Calculated properties

With rev-vdW-DF2, we obtain for Pb3SO6 (space group Cmcm) a formation enthalpy of -1.44 eV atom⁻¹. Measurements on Pb3SO6 (phase not stated) find a formation enthalpy of -344 kcal/mol (298 K). With DFT (PBE), we obtain for wurtzite gallium nitride (+1% biaxial strain in the (0001) plane) (remark: without LO-TO splitting) a top zone-centre optical mode of 646 cm-1. In the lab, unstrained GaN (P63mc) shows a highest zone-centre phonon of 692 cm⁻¹ (300 K, inelastic x-ray scattering). Calculations on In3PAs2 (space group P63mc) with GFN1-xTB (tight binding) yield an average volume per atom of 27.5 Å³ per atom. With vdW-DF-cx, we obtain for ordered HfSe1.4Te0.6 (space group P3m1) (+3.38% shear strain between [11-20] and [0001]) an electronic density of states near the Fermi level (within about 0.4 eV) of 0.177 states/eV per atom. Calculations on α′-InAg3 (+3% uniaxial strain along [001]) with DFT (PBE) yield a theoretical E_gap of 0.00 eV. Calculations on BSbO4 (space group I41/amd) with DFT (PBEsol) (remark: without LO-TO splitting) yield a top zone-centre optical mode of 965 cm-1. Calculations on ordered WSi1.5Ge0.5 (space group Amm2) with SCAN (remark: doubtful) yield an electronic density of states near the Fermi level (within about 0.2 eV) of 0.073 states/eV per atom. Calculations on ordered Ta0.5Nb0.5RuCo (space group Imm2) with r2SCAN meta-GGA (remark: doubtful: it includes the strain energy of another functional's geometry) yield a formation enthalpy of -0.04 eV atom⁻¹. Calculations on ordered CsPbCl1.5I0.5Br (space group Pmm2) (+1% biaxial strain in the (001) plane) with DFT (PBEsol) yield a theoretical E_gap of 1.51 eV. With DFT (PBE), we obtain for ordered NbW0.75Mo0.25 (space group Pm) an average volume per atom of 16.9 Å³ per atom. With HSE06 hybrid DFT, we obtain for PtSnSe4 (space group P-3m1) a theoretical E_gap of 0.00 eV. Calculations on cadmium pyrophosphate (space group C2/m) (on the lattice of Cd2V2O7) with PW91 yield a theoretical E_gap of 2.12 eV.